At the PET-OMAD-S (machine-learned potential) level, Hg3 Mg1 S2 Se2 (Fmm2) shows a volume of 26.2 A^3/atom.

According to LDA, zinc-blende manganese telluride (-1.5% equibiaxial strain in (111)) has a volume of 27.6 A^3/atom. In experiments on unstrained MnTe (P63/mmc), the volume is 25.70 Å³/atom (300 K, diffraction).

At the SCAN+rVV10 level, Cs1 Fr1 H2 Pt1 (I4mm) shows a volume of 25.8 A^3/atom.

At the GGA-PBEsol level, Cd1 Na6 Sn2 (C2/m) shows a volume of 28.4 A^3/atom.

According to MACE-MPA-0 (machine-learned potential), Pr2O2Te (P-3m1) has a volume of 22.2 A^3/atom. Experiment gives Pr2O2Te (I4/mmm) a volume of 21.16 Å³/atom (diffraction).

At the BEEF-vdW level, C8H12S4 (P-1) shows a volume of 12.6 A^3/atom.

At the PET-OMat-S (machine-learned potential) level, As1 Co1 Zr1 (P4/nmm) shows a volume of 18.0 A^3/atom.

According to r²SCAN, Hf2 Mg2 Zr1 (I4/mmm) has a volume of 22.3 A^3/atom.

According to HSE, dititanium carbide (P-3m1) has a volume of 13.1 A^3/atom.

According to r²SCAN, Cl6 In1 K4 Tl1 (C2/m) (+1.5% equibiaxial strain in (010)) has a volume of 32.3 A^3/atom.

At the MACE-MPA-0 (machine-learned potential) level, Co5 Ge2 Ni2 Si2 (P3m1) (+1% uniaxial deformation along [11-20]) shows a volume of 11.9 A^3/atom.

According to GGA-PBEsol, P4 Ta1 Ti3 (C2) (pressurized to 8 GPa) has a volume of 14.5 A^3/atom.